With PBE+SOC, we obtain for trigonal AsBiK2S6Sn (P3) (biaxially strained by +2% in the (0001) plane) a calculated Eg^dir of 1.310 eV.
Calculations on trigonal AlGa3Sb4 (P3m1) (under 4 GPa) with r2SCAN0 yield a calculated Eg^dir of 1.823 eV.
With PBE+D3, we obtain for In2PBr (Pmn21) (+3% uniaxial strain along [100], other dimensions held) a calculated Eg^dir of 0.771 eV.
Calculations on rhombohedral Cd2ClI3 (R-3m) with HSE06@PBE yield a calculated Eg^dir of 2.719 eV.
With HSE06@PBE, we obtain for monoclinic GeN8Si5 (Pm) (+4.5% (001) biaxial strain, out-of-plane dimension fixed) a calculated Eg^dir of 4.731 eV.
With PBE0@PBE, we obtain for monoclinic Ge2N4Sn (P21/m) (-1.5% (100) biaxial strain, out-of-plane dimension fixed) a calculated Eg^dir of 3.499 eV.
With r2SCAN meta-GGA, we obtain for trigonal Cd4Mg2Se3Te3 (P3m1) (using the Mg2Zn4Se3Te3 cell parameters) a calculated Eg^dir of 1.018 eV.
With DFT-LDA, we obtain for Mg2TiSiO6 (R3) a calculated Eg^dir of 3.358 eV.
Calculations on trigonal BrPb2Sb (P3m1) (using the Pb2SbI cell parameters) with HSE06 hybrid DFT yield a calculated Eg^dir of 0.776 eV.
As measured, unstrained N4Si3 (cubic spinel, Fd-3m) has a band gap of 4.8 eV (powder, soft X-ray absorption and emission spectroscopy). Calculations on willemite-II N4Si3 (biaxially strained by +3% in the (001) plane) with vdW-DF-C09 yield a calculated Eg^dir of 3.825 eV.
Calculations on hexagonal GaIn2O6Sc (P-6m2) with HSEsol yield a calculated Eg^dir of 3.257 eV.
Calculations on orthorhombic GeO4Sn (Pmn21) (biaxially strained by -1.6% in the (001) plane) with HSE06@PBE yield a calculated Eg^dir of 2.578 eV.